First-principles data

r2SCAN+rVV10 gives Fm-3m HgF2(111) on P63/mmc MoSe2(0001) a work of separation W_sep of 0.408 J/m^2, a shortest distance across the interface of 2.85 Å and an interfacial dipole of 1.30 eV.
r2SCAN+rVV10 gives Rh(001) deposited on HfO2(210) (polar orthorhombic hafnia structure) (remark: this method failed a lab check: a work of adhesion's change between two substrates) a work of separation W_sep of 1.78 J/m^2, an adhesion energy W_ad (capped at twice the metal's surface energy) of 1.78 J/m^2 and a Young–Dupré contact angle of 115 °.
r2SCAN gives the TlW–HfO2 interface (remark: a learned potential made the glass; this method failed a lab check: effective work function on HfO₂) an EWF of 4.05 eV.
r2SCAN+rVV10 predicts that Ta(110) deposited on KBr(001) (rock salt structure) (remark: this method failed a lab check: a work of adhesion's change between two substrates) has a work of separation W_sep of 0.440 J/m^2, an adhesion energy W_ad (capped at twice the metal's surface energy) of 0.442 J/m^2 and a Young–Dupré contact angle of 148 °.
r2SCAN predicts that AlLu on amorphous HfO2 (remark: a learned potential made the glass) has a work function of the metal surface exposed by separating the interface of 3.15 eV and an unrelaxed work of separation of 3.09 J/m^2.
r2SCAN+rVV10 gives orthorhombic Ag2GeO3(001)/tetragonal Ca4Sb2O(001) a work of separation W_sep of 1.95 J/m^2, a shortest distance across the interface of 2.13 Å and an interfacial dipole of 1.71 eV.
r2SCAN+rVV10 gives Pm-3m ZrRu(110) on R-3 CaSnO3(10-14) (remark: this method failed a lab check: work of separation) a work of separation W_sep of 2.90 J/m^2.
HSE06 gives CaZnOS (space group P6_3mc) a calculated E_g (direct) of 4.04 eV. As measured, it has a band gap of 3.7 eV (experimental value quoted from Sambrook et al. 2007).
r2SCAN+rVV10 gives P6/mmm SrPd5(10-10) on I41/a BaMoO4(001) (remark: this method failed a lab check: work of separation) a work of separation W_sep of 0.822 J/m^2.
r2SCAN gives K2NiF4-type Ba2SnO4 an average volume per atom of 16.4 A^3/atom. As measured, Ba2SnO4 (I4/mmm) has a volume of 16.17 Å³/atom (diffraction).
r2SCAN+rVV10 with HSE06 band edges gives Pnma Bi2S3(100) on P63mc PbI2(0001) [4H polytype] a valence band offset (Bi2S3 relative to PbI2) of 0.466 eV and a conduction band offset (Bi2S3 relative to PbI2) of -0.107 eV.
r2SCAN gives Hf3Ca on amorphous HfO2 (remark: a learned potential made the glass) a work function of the metal surface exposed by separating the interface of 2.91 eV and an unrelaxed work of separation of 3.17 J/m^2.